NiCu$_{2}$SiO$_{4}$ (space group P2/m) (-0.8% uniaxial strain along [001]) was studied in AM05+U, where its maximum spin magnetic moment on a single atom equals 1.741 μB, its E(ε) − E(0) equals 0.500 meV atom⁻¹ and its uniaxial tensile stress (negative in compression) equals -1.833 GPa.
Within DFT (r2SCAN), Pb6S2Te3Se (space group Amm2) is found to have an effective mass of electrons of 0.42 mₑ.
RhFeZr$_{2}$ (space group Cmmm) was studied in hybrid DFT (HSE06) (remark: doubtful), where its volume per atom equals 18 A^3/atom.
Within DFT (r2SCAN), LaInO3 (space group P63/mmc) (-3% uniaxial strain along [11-20]) (remark: without LO-TO splitting) is found to have an ω$_{max}$(Γ) of 631 1/cm.
Within r²SCAN+D3(BJ)-ATM, Ba4Ta2O9 (space group P63/m) (remark: without LO-TO splitting) is found to have an ω$_{max}$(Γ) of 809 1/cm.
Within PET-OMAD-S (machine-learned potential), WC-type molybdenum monocarbide (+3% biaxial strain in the (10-10) plane, other dimensions held) (remark: without LO-TO splitting) is found to have an ω$_{max}$(Γ) of 539 1/cm.
Within DFT-PBEsol, In$_{2}$MgSe$_{3}$S (space group P1) is found to have an effective mass of electrons of 0.16 mₑ.
MoCl$_{6}$ (space group P$\bar{3}$1m) (at 1 GPa) was studied in r²SCAN+D3(BJ), where its volume per atom equals 23 A^3/atom.
Within DFT-PBEsol, ordered Cd$_{0.5}$Zn$_{0.5}$O (space group P$\bar{4}$m2) (on the lattice of MgZnO2) (remark: doubtful: the gap is so narrow that the bands may be crossed or inverted) is found to have a calculated E$_{g}$^dir of 0.103 eV.
Within HSEsol+SOC, CaSF (space group C2/m) is found to have an effective mass of electrons of 1.21 mₑ.
ordered Mg$_{0.4}$Zn$_{0.6}$S$_{0.2}$Se$_{0.8}$ (space group R3m) was studied in hybrid DFT (HSE06), where its calculated E$_{gap}$ equals 2.8 eV.
Within hybrid DFT (HSE06), ZnRb$_{4}$Sb$_{2}$ (space group R$\bar{3}$m) is found to have a calculated E$_{g}$^dir of 1.404 eV.
Ni$_{4}$Pt$_{3}$MnFe (space group Imm2) was studied in BEEF-vdW (remark: doubtful: it includes the strain energy of another functional's geometry), where its mixing energy relative to FePt$_{4}$Ni$_{4}$ and FeMn$_{4}$Ni$_{4}$ in the I4/mmm structure equals -65.88 meV atom⁻¹.
InAuTe$_{2}$ (space group P1) was studied in DFT-PBEsol, where its volume per atom equals 30 A^3/atom.
SrLi$_{2}$Te$_{2}$ (space group P$\bar{3}$m1) was studied in GW (G0W0 from r²SCAN), where its calculated E$_{gap}$ equals 3.9 eV.
Within DFT-PBEsol, α-cristobalite germania (space group P4$_{1}$2$_{1}$2) (-1% biaxial strain in the (100) plane) is found to have a low-frequency dielectric constant of 6. As measured, unstrained GeO2 (P42/mnm) has a static permittivity of 14.5 (single crystal, in the basal plane, infrared reflectance).
VAuO$_{3}$ (space group Cm) was studied in B3PW91, where its calculated E$_{gap}$ equals 2.6 eV.
Within GAM, GaKSi (space group P$\bar{6}$m2) is found to have a Hill shear modulus of 23.84 GPa, a modulus of elasticity (Hill average) of 57.66 GPa, an elastic constant C$_{11}$ of 112.9 GPa, an elastic constant C$_{12}$ of 26.94 GPa and an elastic constant C$_{13}$ of 2.30 GPa.
Within SevenNet-0 (machine-learned potential), ordered Mg$_{0.5}$Zn$_{0.5}$Se (space group Pmn2$_{1}$) is found to have a volume per atom of 26 A^3/atom.
CaRe2O8 (space group P-3m1) was studied in DFT (LDA) (remark: doubtful: it relaxed to a cell whose proportions differ from the given one's by over 8%), where its min. optical phonon freq. at Γ (imag. as negative) equals 51.17 1/cm.
Within BLYP, SnLa$_{2}$Se$_{4}$ (space group C2/m) is found to have a volume per atom of 36 A^3/atom.
InGaS2 (space group R3m) (+1% uniaxial strain along [0001]) was studied in PET-OMat-S+D3(BJ) (machine-learned potential), where its volume per atom equals 24 A^3/atom.
TaYN$_{2}$ (space group R$\bar{3}$m) was studied in PET-OMAD-S (machine-learned potential), where its Hill shear modulus equals 140.4 GPa, its modulus of elasticity (Hill average) equals 352.5 GPa, its elastic constant C$_{11}$ equals 415.6 GPa, its elastic constant C$_{12}$ equals 131.1 GPa, its elastic constant C$_{13}$ equals 171.0 GPa and its elastic constant C$_{33}$ equals 380.7 GPa.
GaAlPBi (space group Pmm2) was studied in TM, where its calculated E$_{gap}$ equals 0.0 eV.
Within SevenNet-0 (machine-learned potential), AlKSe$_{2}$O$_{8}$ (space group C2/m) is found to have a min. optical phonon freq. at Γ (imag. as negative) of 61.46 1/cm.
NaTlS (space group P4/nmm) was studied in DFT-PBEsol, where its calculated E$_{gap}$ equals 1.2 eV.
Within SevenNet-l3i5+D3(BJ) (machine-learned potential), InSeF (space group C2/m) is found to have a volume per atom of 21 A^3/atom.
CdCsSb (space group P4/nmm) was studied in PET-MAD-S 1.6 (machine-learned potential) (remark: without LO-TO splitting), where its ω$_{max}$(Γ) equals 135 1/cm.
Within DFT (r2SCAN), Al$_{2}$Co$_{3}$Nb (space group P4/mmm) (at 20 GPa) (remark: without LO-TO splitting) is found to have an ω$_{max}$(Γ) of 451 1/cm.
Within DFT (r2SCAN), SnF3 (space group Fm-3m) (remark: without LO-TO splitting) is found to have an ω$_{max}$(Γ) of 566 1/cm.
Within DFT (r2SCAN), WRu2Zn (space group Fm-3m) (at 10 GPa) (remark: without LO-TO splitting) is found to have an ω$_{max}$(Γ) of 264 1/cm.
ordered Mg$_{0.5}$Hg$_{0.5}$S (space group C2/m) (on the lattice of MgHgSe2) was studied in DFT-PBEsol, where its average distance from each atom to its closest neighbor equals 2.432 angstrom and its average nearest-neighbor distance at the 4-coordinate S site equals 2.647 angstrom.